Within DFT (PBEsol), HfTiCo2Ge4 in P4mm is found to have a near-Fermi-level density of states (DOS, window half-width ≈ 0.2 eV) of 0.556 states/eV per atom, a shear modulus (VRH average) of 84.29 GPa, a Young's modulus (Voigt–Reuss–Hill average) of 211.4 GPa, a c11 of 235.7 GPa, a c12 of 107.4 GPa and a c13 of 99.57 GPa.
Within PET-OMat-S (machine-learned potential), MoNi3 in Pmmn is found to have an E_form of -0.10 eV atom⁻¹.
Ba2TlNbO6 in R-3 (-0.8% uniaxial deformation along [0001]) was studied in HSE06 hybrid DFT, where its effective mass of electrons equals 0.35 m₀.
Within PET-OMat-S (machine-learned potential), LiCa2RuO6 in I4/m (+1.6% uniaxial strain along [110]) is found to have a mean atomic volume of 11.4 Å^3/atom.
MgAu5P in P4/mmm was studied in r2SCAN meta-GGA, where its crystal density equals 13.86 g cm⁻³, its mean distance to the closest neighbouring atom equals 2.695 Å, its lattice constant a equals 4.181 Å, its c-axis length equals 7.130 Å and its avg. 1NN shell distance (Au site) equals 2.792 Å.
Within r2SCAN meta-GGA, CePt2Zn3 in P6/mmm (-3% biaxial strain in the (0001) plane) (remark: doubtful) is found to have a mean atomic volume of 17.0 Å^3/atom.
LaWO4 in Cmmm was studied in MACE-MPA-0 (machine-learned potential), where its shear modulus (VRH average) equals 49.06 GPa, its Young's modulus (Voigt–Reuss–Hill average) equals 132.5 GPa, its νH equals 0.350, its polycrystalline longitudinal elastic wave velocity vl equals 5.469 km s⁻¹, its transverse acoustic velocity vT in polycrystalline form equals 2.626 km s⁻¹ and its θD from the mean sound velocity equals 356.1 K.
UPt4Cu in F-43m was studied in PET-OMat-S (machine-learned potential) (remark: without LO-TO splitting), where its top zone-centre optical mode equals 267 cm^-1.
Mn7Sn in Fm-3m was studied in PET-OMat-S (machine-learned potential) (remark: without LO-TO splitting), where its top zone-centre optical mode equals 308 cm^-1.
Within r2SCAN+D3(BJ), Zr3Pt4As4 in I-42m (on the lattice of Zr3Pt4Sb4) is found to have an effective mass of electrons of 0.12 m₀.
Na2La2NCl5 in I4/mmm was studied in r2SCAN+rVV10 (remark: doubtful: the gap is so narrow that the bands may be crossed or inverted), where its computed E_gap equals 0.14 eV.
hafnium silicon selenide (HfSiSe) in P4/nmm ((100) in-plane biaxial strain of +1%) was studied in PET-OMat-S (machine-learned potential) (remark: without LO-TO splitting), where its top zone-centre optical mode equals 327 cm^-1.
Within DFT-LDA, Ca2OsBiO6 in R-3 is found to have a largest local spin magnetic moment μ_spin of 1.695 μB.
Within DFT (PBEsol), vacancy-ordered double perovskite cesium chloroplatinate (under uniaxial strain of +1.6% in the [110] direction, other dimensions fixed) (remark: without LO-TO splitting) is found to have a top zone-centre optical mode of 333 cm^-1. In experiments on unstrained Cs2PtCl6 (Fm-3m), the highest zone-centre phonon is 335 cm⁻¹ (powder, Raman).
Pd2Pt2Al in I4/mmm was studied in WC (remark: doubtful: it includes the strain energy of another functional's geometry), where its E_form equals -0.45 eV atom⁻¹.
GdCoPbSi2 in Aem2 (10 GPa) was studied in BEEF-vdW, where its near-Fermi-level density of states (DOS, window half-width ≈ 0.2 eV) equals 0.408 states/eV per atom, its spin polarization near EF equals -9.76 % and its largest local spin magnetic moment μ_spin equals 6.710 μB.